First-principles data

## NiO, nanosheet, uniaxial strain of +2.4% in the sheet plane, transverse to the shortest primitive vector
GGA-PBEsol results
net magnetic moment μ: 0.54 μB/atom

## tetragonal Sr2SnTiO6 in #123
PW91 results
formation energy per atom: -2.77 eV per atom

## HfZrCl6 in P312, at 1.5 GPa
PBE+D3(BJ) results
volume strain εV: -5.397 %

## Mo3Fe2C in P4132
GGA-PBE results
net magnetic moment μ: 0.67 μB/atom

## Cs3BrI2 in C2/m
PBE+D3(BJ) results
formation energy per atom: -1.92 eV per atom

## hexagonal close-packed Mg
r2SCAN meta-GGA results
average volume per atom: 22.4 A^3/atom
observed: volume = 23.79 Å³/atom (diffraction)

## monoclinic Zr2CoCu in #6, +0.75% axial strain in the [001] direction
r2SCAN meta-GGA results
mean density of states in a window of roughly ±0.2 eV centred on EF: 0.787 states/eV per atom
mean carrier speed at the Fermi energy: 2.506 10⁵ m/s

## tetragonal Fe2CoPd in #123
MACE-MPA-0 (machine-learned potential) results
average volume per atom: 12.9 A^3/atom

## hexagonal CrN in #187, (11-20) in-plane biaxial strain of -2.4%
GGA-PBE results
cell parameter a: 2.642 angstrom
cell parameter along the c axis: 2.534 angstrom
crystal density: 7.028 g cm⁻³
mean NN distance: 1.977 angstrom
distance from chromium to the closest atom in its first coordination shell: 1.977 angstrom
largest Cr–ligand distance in the first coordination shell: 2.002 angstrom
observed: unstrained CrN (NaCl type, Fm-3m): density = 6.1 g/cm³ (X-ray density, X-ray powder diffraction)

## cubic NaBiSe2 in #227
HSE06@PBE results
theoretical energy gap: 1.95 eV

## tetragonal Ca2NbSnO6 in #123
GGA-PBEsol results
average volume per atom: 12.9 A^3/atom

## orthorhombic Y3In5N8 in #35, same cell size and shape as Y3Sc5N8
PW91 results
theoretical minimum direct energy gap: 1.640 eV

## monoclinic SiGe5N8 in #6, (001) in-plane biaxial strain of -1.5%
PET-OMat-S (machine-learned potential) results
E(ε) − E(0): 6.432 meV atom⁻¹
mean in-plane stress (negative in compression): -5.585 GPa

## hexagonal AuAg3In2 in #187
MACE-MPA-0 (machine-learned potential) results
average volume per atom: 19.8 A^3/atom

## Nd2O2S in P-3m1
GGA-PBE results
crystal density: 6.365 g cm⁻³
mean NN distance: 2.482 angstrom
cell parameter a: 3.950 angstrom
cell parameter along the c axis: 6.806 angstrom
⟨dNN⟩ (Nd site, 4-fold coordination): 2.363 angstrom
observed: density = 6.22 g/cm³, a = 3.946, c = 6.788 Å (powder XRD)

## hexagonal ZrSiC2 in #186, (0001) in-plane biaxial strain of -2%
optB88-vdW results
CBM effective mass: 0.47 m_e

## cubic PbZrO3 in #221, P = 20 GPa
r2SCAN meta-GGA results
average volume per atom: 13.1 A^3/atom
observed: PbZrO3 (Pbam) at ambient pressure: volume = 14.27 Å³/atom (100 K, diffraction)

## hexagonal MgTe2 in #194
HSE06 hybrid DFT results
theoretical energy gap: 0.00 eV

## WMoS4 in P-6m2, +1.5% biaxial strain in the (0001) plane
GFN1-xTB (tight binding) results
remark: doubtful: it relaxed to a cell whose proportions differ from the given one's by over 8%
harmonic mean of the directional hole effective masses: 0.675 m_e
E(ε) − E(0): 5.030 meV atom⁻¹
mean in-plane stress (negative in compression): 3.035 GPa

## orthorhombic CuInSe2 in #25
MACE-MPA-0 (machine-learned potential) results
configurational energy (I-42d ordering taken as zero): -1.625 meV atom⁻¹

## tetragonal Sr2CdInBi4 in #119
PET-OMAD-S (machine-learned potential) results
formation energy per atom: -0.48 eV per atom

## Ga2PSb in R-3m
GGA-PBEsol results
crystal density: 6.163 g cm⁻³
mean NN distance: 2.623 angstrom
cell parameter a: 3.674 angstrom
cell parameter along the c axis: 20.20 angstrom
⟨dNN⟩ (Ga site, 6-fold coordination): 2.719 angstrom

## B1 AgCl, (110) in-plane biaxial strain of -1.5%
GGA-PBE results
average volume per atom: 21.9 A^3/atom
observed: unstrained AgCl (Fm-3m): volume = 21.33 Å³/atom (diffraction)

## monoclinic Cd8SSe3Te4 in #12
PET-MAD-S 1.6 (machine-learned potential) results
polycrystalline shear modulus in the Voigt-Reuss-Hill approximation: 26.94 GPa
Young's modulus (Voigt–Reuss–Hill average): 69.98 GPa